formula & symmetry & system & functional & remark & result & expt. \\
\hline
hexagonal Na2AlBC2 & P-6m2, No. 187 & at p = 2 GPa & DFT-PBEsol & without LO-TO splitting & top zone-centre optical mode 973 1/cm & - \\
tetragonal dibismuth tetroxide & P42/mnm, No. 136 & at p = 2 GPa & DFT (r2SCAN) & - & N(E) within ~0.2 eV of EF 0.353 states/eV per atom & - \\
rock-salt SrO & Fm-3m & at 4 GPa & DFT (r2SCAN) & - & cell volume per atom 16.6 Å^3/atom & SrO (Fm-3m) at ambient pressure: volume = 17.01 Å³/atom (diffraction) \\
tetragonal In6P3As2Sb & P-4m2, No. 115 & uniaxially strained by -3.6% along [110] & DFT-PBEsol & - & lattice constant a 4.238 angstrom; unit cell dimension c 18.39 angstrom; crystal density 5.302 g/cc; average nearest-neighbour interatomic distance 2.591 angstrom; minimum first-shell coordination distance d_min of In 2.565 angstrom; longest In bond length in the first coordination shell 2.759 angstrom & - \\
trigonal Mg2ZnO3 & P-3m1, No. 164 & (0001) plane strained biaxially by -2.4% & DFT-PBEsol & - & energy relative to the unstrained structure 13.20 meV per atom; ⟨σ∥⟩ (tension positive) -9.665 GPa & - \\
tetragonal Sr2RuSnO6 & I4/m, No. 87 & - & TPSS & - & magnetic moment per atom 0.20 μB per atom & - \\
triclinic TeSe5 & P1, No. 1 & uniaxially strained by -3% along [001] & DFT-PBEsol & - & cell volume per atom 25.2 Å^3/atom & - \\
rhombohedral TiSiC2 & R3m, No. 160 & - & GLLB-SC & - & effective mass of electrons 0.88 m_0 & - \\
hexagonal tungsten mononitride & P63/mmc, No. 194 & - & PET-OMAD-S (machine-learned potential) & - & total energy with respect to the I4/mmm structure -80.56 meV per atom & - \\
hexagonal boron nitride & P-6m2, No. 187 & - & r²SCAN+rVV10 & - & calculated Eg 4.87 eV & optical gap = 6.04 eV (deep-UV cryogenic micro-photoluminescence of the exciton) \\
orthorhombic AgAuBi2 & Immm, No. 71 & - & PBEsol+D3(BJ) & doubtful: it includes the strain energy of another functional's geometry & E_f 0.15 eV atom⁻¹ & - \\
KNaAl2Te4 & I422 & - & DFT-PBEsol & - & bulk modulus 23 GPa & - \\